Task: estimate the PBE+D3(BJ) result for a two-dimensional structure of W₂SSe₃ (space group #12) (2 layers).
Answer: cleavage energy 0.58 J/m²

Q: What does GGA-PBE give for the neutral Pt vacancy in L10 PtPd (space group #123) (under -0.75% of biaxial strain in the (001) plane, 32-atom cell)?
A: The mean outward shift of the defect site's first shell of neighbours is -0.044 Å and the largest shift of a host atom is 0.064 Å.

Q: What does RPBE give for S substituting for N (next to 6 Zr) in Hf2Zr2CN3 (space group R3m) (1 in 12)?
A: The density of states within about 0.4 eV of the Fermi level is 0.264 states/eV per atom.

Q: What does PBE+D3(BJ) give for InTeI (space group #14)?
A: The volume is 35.2 Å³ per atom.
As measured, it has a volume of 38.96 Å³/atom (diffraction).

Task: estimate the AM05 result for Hf₆W₆BiSb₃ (space group #146).
Answer: density of states within about 0.4 eV of the Fermi level 0.583 states/eV per atom

Q: What does GGA-PBEsol give for the (100) surface of In₄AlSb₅ (space group #44) (9.1 Å film)?
A: The calculated smallest direct gap is 0.724 eV.

Q: What does PET-OMAD-S (machine-learned potential) give for orthorhombic magnesium silicon nitride?
A: The volume is 10.7 Å³ per atom.

Q: What does GGA-PBE give for a substitutional As impurity at the C site (next to 3 Si and 1 Ta) in TaSiC₂ (space group #156) (25% As)?
A: The density of states within about 0.4 eV of the Fermi level is 0.324 states/eV per atom.

Task: estimate the GGA-PBEsol result for GeSi₆C (space group #6).
Answer: density of states within about 0.4 eV of the Fermi level 0.111 states/eV per atom

Q: What does GGA-PBEsol give for CoPd2Ni (space group Pmm2)?
A: The density of states within about 0.2 eV of the Fermi level is 1.067 states/eV per atom, the mean Fermi velocity is 2.962 10⁵ m/s, the spin polarisation near the Fermi level is -72.47 %, the shear modulus (Hill average) is 80.98 GPa, the Young's modulus (Hill average) is 215.4 GPa and the largest spin moment on one atom is 1.933 μB.

Task: estimate the HSE06 hybrid DFT result for the (110) surface of zinc-blende ZnS (space group #216) (7.6 Å film).
Answer: calculated band gap 3.72 eV
In the lab, bulk ZnS (sphalerite, F-43m) shows a band gap of 3.6 eV (at Γ).

Task: estimate the PBE+D3(BJ) result for Al₂PAs (space group #8).
Answer: calculated widest gap near the Fermi level 1.472 eV and calculated gap between filled and empty levels 1.472 eV

Task: estimate the GGA-PBEsol result for a substitutional Se impurity at the As site in rock-salt aluminum arsenide (space group #225) (1 in 27) (remark: doubtful).
Answer: substitution energy -0.93 eV

Q: What does GGA-PBE give for a substitutional Se impurity at the As site (site 3 of 3) in Al₆PAs₃Sb₂ (space group #1) (1 in 9)?
A: The substitution energy is 0.46 eV.

Q: What does GGA-PBE give for the (100) surface of Fe₃Ni₂ (space group #12) (11.6 Å film)?
A: The mean distance to the nearest neighbour is 2.392 Å, the distance between the film's outermost nuclei is 10.12 Å and the shortest distance between two atoms is 2.322 Å.

Q: What does DFT-LDA give for TiVTe₄ (space group #10)?
A: The density of states within about 0.2 eV of the Fermi level is 0.680 states/eV per atom, the spin polarisation near the Fermi level is 32.96 % and the largest spin moment on one atom is 0.947 μB.

Task: estimate the GGA-PBEsol result for the (10-10) surface of wurtzite InSb (space group P63mc) (11.9 Å film).
Answer: electron affinity 3.99 eV
As measured, InSb (zincblende, F-43m) has an electron affinity of 4.59 eV (298 K).

Q: What does GGA-PBEsol give for Sc₄InN₅ (space group #12)?
A: The volume is 11.4 Å³ per atom.

Q: What does r2SCAN meta-GGA give for InAlPAs (space group P3m1)?
A: The lattice constant a is 4.081 Å and the lattice constant c is 20.19 Å.

Task: estimate the PET-OMAD-S (machine-learned potential) result for the (110) surface of Na3Bi (space group Fm-3m) (10.8 Å film).
Answer: surface energy 0.33 J/m²

Q: What does GGA-PBEsol give for a neutral N self-interstitial in δ-titanium nitride (32-atom cell, Ti-rich)?
A: The formation energy is 8.64 eV.

Task: estimate the revPBE result for TaNbC₂ (space group #12).
Answer: density of states within about 0.4 eV of the Fermi level 0.328 states/eV per atom

Q: What does GGA-PBEsol give for a neutral Li interstitial in O3-NaCoO2 (space group R-3m) (28-atom cell) (remark: doubtful: the moment doesn't fit the electron count, so bands are partly filled on this k-mesh)?
A: The net spin moment of the cell is 0.812 μB and the largest spin moment on one atom is 0.154 μB.

Task: estimate the RPBE result for neutral antisite S on the Sb sublattice (next to 2 S and 4 Te) in a sheet of Sb₄S₃Te₃ (20-atom cell) (remark: doubtful).
Answer: work function 5.81 eV